Sb2V2P3Cl3 (Pmm2)
functional: PBEsol
ρ_calc: 4.200 g/cm3
avg. NN distance r_NN: 2.377 Å
lattice constant a: 3.393 Å
unit cell dimension b: 9.031 Å
cell parameter along the c axis: 7.027 Å
average of the 5 shortest interatomic distances from the V site: 2.323 Å

orthorhombic indium orthoarsenate (InAsO4) (#63)
functional: LDA
ρ_calc: 5.579 g/cm3
lattice constant a: 5.540 Å
unit cell dimension b: 8.032 Å
cell parameter along the c axis: 6.789 Å

monoclinic In2Ga2P3Sb (#8)
functional: PBE
ρ_calc: 4.729 g/cm3
avg. NN distance r_NN: 2.485 Å
lattice constant a: 13.77 Å
unit cell dimension b: 4.146 Å
cell parameter along the c axis: 7.290 Å
cell angle beta (conventional cell): 99.91 deg

trigonal TiWC (#156)
functional: PBE
ρ_calc: 10.68 g/cm3
avg. NN distance r_NN: 2.122 Å
lattice constant a: 3.008 Å
cell parameter along the c axis: 4.833 Å
average of the 3 shortest interatomic distances from the Ti site: 2.117 Å

trigonal VTaWC3 (#156)
functional: PBEsol
ρ_calc: 12.47 g/cm3
avg. NN distance r_NN: 2.141 Å
lattice constant a: 3.057 Å
cell parameter along the c axis: 7.433 Å
average of the 6 shortest interatomic distances from the W site: 2.166 Å

orthorhombic ditantalum pentoxide (Ta2O5) (#65)
functional: PBE
ρ_calc: 7.418 g/cm3
avg. NN distance r_NN: 1.949 Å
lattice constant a: 3.871 Å
unit cell dimension b: 13.14 Å
cell parameter along the c axis: 3.889 Å
shortest Ta–X distance (X any atom): 1.915 Å
lab value: Ta2O5 (α (tetragonal)): density = 8.37 g/cm³ (296 K)

orthorhombic ordered Al0.25In0.75N (#25)
functional: PBE+D3(BJ)
ρ_calc: 4.955 g/cm3
avg. NN distance r_NN: 1.960 Å
lattice constant a: 3.401 Å
unit cell dimension b: 6.872 Å
cell parameter along the c axis: 6.130 Å
average of the 3 shortest interatomic distances from the In site: 2.044 Å

orthorhombic Cd2Ge2SSeTe2 (#25)
functional: r2SCAN
ρ_calc: 5.850 g/cm3
avg. NN distance r_NN: 2.666 Å
lattice constant a: 5.446 Å
unit cell dimension b: 8.413 Å
cell parameter along the c axis: 4.562 Å
average of the 4 shortest interatomic distances from the Ge site: 2.756 Å

hexagonal tin monocarbide (SnC) (#187)
functional: rev-vdW-DF2
ρ_calc: 5.743 g/cm3
avg. NN distance r_NN: 2.079 Å
lattice constant a: 3.601 Å
cell parameter along the c axis: 6.732 Å
average of the 3 shortest interatomic distances from the Sn site: 2.079 Å

Ta2CoCuSn2 (P3m1)
functional: PBEsol
ρ_calc: 12.24 g/cm3
avg. NN distance r_NN: 2.615 Å
lattice constant a: 4.365 Å
cell parameter along the c axis: 5.934 Å
average Ta-site bond length (first coordination sphere): 2.910 Å

alpha-zirconium (#194)
functional: PBEsol
ρ_calc: 6.738 g/cm3
lattice constant a: 3.185 Å
cell parameter along the c axis: 5.119 Å
lab value: density = 6506 kg/m³ (hcp), a = 3.232, c = 5.147 Å (alpha, close-packed hexagonal)

cubic CsPbCl3 (Pm-3m)
functional: PBEsol
ρ_calc: 4.170 g/cm3
avg. NN distance r_NN: 3.044 Å
lattice constant a: 5.623 Å
average of the 2 shortest interatomic distances from the Cl site: 2.811 Å
lab value: density = 4.168 g/cm³ (cubic perovskite, 323 K, X-ray density), a = 5.61 Å (cubic perovskite)

cubic SrTiO3 (Pm-3m)
functional: PBE
ρ_calc: 4.988 g/cm3
avg. NN distance r_NN: 2.132 Å
lattice constant a: 3.938 Å
average of the 12 shortest interatomic distances from the Sr site: 2.785 Å
lab value: density = 5.13 g/cm³ (specific gravity), a = 3.913 Å (powder X-ray diffraction)

trigonal ordered ZnS0.5Te0.5 (#156)
functional: PBEsol
ρ_calc: 5.138 g/cm3
avg. NN distance r_NN: 2.402 Å
lattice constant a: 4.039 Å
cell parameter along the c axis: 6.645 Å
average of the 4 shortest interatomic distances from the Zn site: 2.485 Å

ZnSnO3 (R3c)
functional: PBE
ρ_calc: 6.558 g/cm3
avg. NN distance r_NN: 2.033 Å
lattice constant a: 5.350 Å
cell parameter along the c axis: 14.22 Å
average of the 3 shortest interatomic distances from the Sn site: 2.074 Å
lab value: a = 5.262, c = 14.003 Å (powder)

hexagonal common salt (NaCl) (#194)
functional: PBE
ρ_calc: 1.737 g/cm3
avg. NN distance r_NN: 2.758 Å
lattice constant a: 4.778 Å
cell parameter along the c axis: 5.654 Å
average of the 4 shortest interatomic distances from the Na site: 2.775 Å
lab value: NaCl (face-centred cubic, Fm-3m): density = 2.16 g/cm³

monoclinic Y3AlO6 (#8)
functional: PBE
ρ_calc: 4.356 g/cm3
avg. NN distance r_NN: 2.028 Å
lattice constant a: 12.12 Å
unit cell dimension b: 3.402 Å
cell parameter along the c axis: 7.549 Å
cell angle beta (conventional cell): 107.3 deg

NaSe2NbO7 (Cmcm)
functional: r2SCAN+D3(BJ)
ρ_calc: 4.274 g/cm3
avg. NN distance r_NN: 1.811 Å
lattice constant a: 10.85 Å
unit cell dimension b: 7.585 Å
cell parameter along the c axis: 7.283 Å
average of the 4 shortest interatomic distances from the Na site: 2.393 Å

Ca3SSe2 (P3m1)
functional: PBE
ρ_calc: 3.344 g/cm3
avg. NN distance r_NN: 2.934 Å
lattice constant a: 4.099 Å
cell parameter along the c axis: 21.18 Å

trigonal In2CS (#156)
functional: PBEsol
remark: doubtful
ρ_calc: 5.517 g/cm3

tetragonal Ta3Nb4N7 (#139), I4/mmm order with 19% unlike pairs
functional: PBE
ρ_calc: 11.10 g/cm3
avg. NN distance r_NN: 2.192 Å
lattice constant a: 3.109 Å
cell parameter along the c axis: 31.33 Å

monoclinic Pd3Co5Si8 (#8)
functional: PBE
ρ_calc: 6.702 g/cm3
avg. NN distance r_NN: 2.300 Å
lattice constant a: 11.93 Å
unit cell dimension b: 6.555 Å
cell parameter along the c axis: 5.314 Å
cell angle beta (conventional cell): 90.66 deg

orthorhombic Ti3Mn3InSb (#38)
functional: PBEsol
remark: doubtful
ρ_calc: 7.351 g/cm3
avg. NN distance r_NN: 2.527 Å
lattice constant a: 4.444 Å
unit cell dimension b: 6.160 Å
cell parameter along the c axis: 8.994 Å
average of the 12 shortest interatomic distances from the Sb site: 2.838 Å

tetragonal ordered In0.5Ga0.5N (#115)
functional: PBEsol
ρ_calc: 6.644 g/cm3
avg. NN distance r_NN: 2.014 Å
lattice constant a: 3.335 Å
cell parameter along the c axis: 4.777 Å
average of the 4 shortest interatomic distances from the N site: 2.054 Å